Computed values

HSE run on Cu2O [Pn-3m], (111) surface, 9.9 Å film finished: ionization potential = 5.73 eV [experiment: ionisation energy = 5.78 eV ((111) face, 90 K, 6 eV laser photoemission)]